Computed values

In the lab, Fe2Ca2O5 (Pnma) shows a volume of 12.40 Å³/atom (diffraction). r2SCAN+U gives brownmillerite Fe2Ca2O5 a volume of 12.4 Å³ per atom.
As measured, FeBO3 (R-3c) has a volume of 8.95 Å³/atom (diffraction). optB88-vdW predicts that calcite-type FeBO3 has a volume of 9.0 Å³ per atom.
As measured, CdSiO3 (P21/c) has a volume of 12.62 Å³/atom (293 K, diffraction). r2SCAN0 gives CdSiO3 in No. 14 a volume of 12.5 Å³ per atom.
When PbMoO4 (I41/a) is measured, the volume is 14.88 Å³/atom (diffraction). r2SCAN+rVV10 predicts that wulfenite (PbMoO4) in I41/a has a volume of 14.7 Å³ per atom.